Simulation summary

crystal	space group	system	theory	calculated band gap [eV]	measured
PtNi6Zn2	C2/m	(100) surface, 7.6 Å film	PBEsol+DMFT	0.00	-
Lu<sub>2</sub>Au<sub>2</sub>Sn (100) surface	P4<sub>2</sub>/mnm	film 11.6 angstroms in thickness	HISS	0.00	-
LiO	P-6m2	-	OFR2	1.70	LiO (P63/mmc): optical gap 3.0 eV (powder, 295 K, UV/Vis diffuse reflectance)
Zr<sub>3</sub>PdPtNiAl<sub>3</sub>	P-6	-	TPSS	0.00	-